Simulation summary

uranium monobismuthide [#225]; DFT (r2SCAN) (remark: doubtful); polycrystalline shear modulus in the Voigt-Reuss-Hill approximation 28.04 GPa; VRH Young's modulus 71.28 GPa; C11 141.2 GPa; C12 7.14 GPa; C44 14.21 GPa; Poisson's ratio (Voigt–Reuss–Hill average) 0.271
dilithium cyanamide [#139], biaxial ε∥ = -0.5%, (001) plane; DFT-PBEsol; average electron effective mass 0.73 m_0
ordered GeSe0.75Te0.25 [#160]; DFT (r2SCAN); ρ_calc 4.936 g/cm^3; mean nearest-neighbour distance 2.569 angstrom; unit-cell edge length a 4.888 angstrom; length of lattice vector c 31.94 angstrom; avg. NN distance at the Ge site (4 neighbors) 2.760 angstrom
V-Pt-Ga compound VPtGa [#194]; PET-OMat-S (machine-learned potential) (remark: not the ground state); polycrystalline shear modulus in the Voigt-Reuss-Hill approximation 51.27 GPa; VRH Young's modulus 139.2 GPa; C11 277.6 GPa; C12 158.9 GPa; C13 98.37 GPa; C33 228.8 GPa
ordered Hf0.5Zr0.5N [#12], biaxial ε∥ = -0.5%, (001) plane; DFT (r2SCAN); atomic volume 11.7 Å³/atom
niobium monoarsenide [#109], uniaxial [110] strain of -1.5%; hybrid DFT (HSE06); calculated E_gap 0.00 eV; vs lab value: unstrained NbAs (I41md): band gap = 0 eV (metallic, no gap)
Ti4CN3 [Cmmm]; revTPSS (remark: doubtful: it includes the strain energy of another functional's geometry); heat of formation -1.65 eV atom⁻¹
lutetium copper oxide Lu3CuO6 [#2], uniaxial [010] strain of +3%; DFT-PBEsol (remark: doubtful); hole effective mass (harmonic mean over directions) 1.345 m_0